DFT results

1. ZnGeN2 [P21/c, #14], +2% uniaxial strain along [100]: PBE volume per atom 12.5 Å^3/atom; vs measured: unstrained ZnGeN2 (Pna21): volume = 11.40 Å³/atom (diffraction)
2. titanium tungsten oxide (TiWO5) [Pmn21, #31], +0.5% biaxial strain in the (010) plane: PET-OMat-S (machine-learned potential) volume per atom 13.7 Å^3/atom
3. monoclinic ZnWO4, -0.75% uniaxial strain along [100]: MACE-MPA-0 (machine-learned potential) volume per atom 11.6 Å^3/atom; vs measured: unstrained ZnWO4 (P2/c): volume = 11.07 Å³/atom (293 K, diffraction)
4. α-Ga2O3, -1.2% biaxial strain in the (0001) plane: PET-OMat-S (machine-learned potential) volume per atom 9.9 Å^3/atom; vs measured: unstrained Ga2O3 (C2/m): volume = 10.44 Å³/atom (273 K, diffraction)
5. rocksalt ScN [Fm-3m, #225], -2.25% biaxial strain in the (001) plane: PBEsol volume per atom 10.8 Å^3/atom; vs measured: unstrained ScN (Fm-3m): volume = 11.39 Å³/atom (diffraction)
6. InGaAs2 [R-3m]: PET-OMAD-S (machine-learned potential) volume per atom 20.6 Å^3/atom
7. Cs4HfPbCl12 [R-3m]: PET-OMat-S (machine-learned potential) volume per atom 35.0 Å^3/atom
8. wurtzite CuCl: GFN1-xTB (tight binding) volume per atom 20.9 Å^3/atom; vs measured: volume = 21.25 Å³/atom (diffraction)
9. AgGaSeTe [Cc, #9]: MACE-MPA-0 (machine-learned potential) volume per atom 28.7 Å^3/atom
10. palladium nickel silicide (PdNiSi2) [P21/m, #11], -0.75% biaxial strain in the (001) plane: WC volume per atom 13.3 Å^3/atom
11. Ge2BiGaTe5 [R3m, #160]: rev-vdW-DF2 volume per atom 29.5 Å^3/atom
12. indium gallium aluminum phosphide (In4GaAl2P7) [R3m, #160], at 1 GPa: PET-OMAD-S (machine-learned potential) volume per atom 22.9 Å^3/atom
13. SnSi2Ge3 [I-4m2, #119], +1.5% biaxial strain in the (001) plane: PBE volume per atom 24.8 Å^3/atom
14. TaRu3 [Pm-3m]: LDA volume per atom 14.0 Å^3/atom
15. Ga2AlBN4 [P3m1, #156], at 6 GPa: PBEsol volume per atom 9.5 Å^3/atom
16. Bi2Te3-type In2Te3 [R-3m]: PBE+D3(BJ) volume per atom 30.0 Å^3/atom; vs measured: In2Te3 (F-43m): volume = 35.18 Å³/atom (diffraction)